Calculated properties

Compound & measured & Functional & Volume [Å³/atom] \\
\hline
hexagonal Pd2Si & volume = 13.94 Å³/atom (diffraction) & vdW-DF2 & 15.8 \\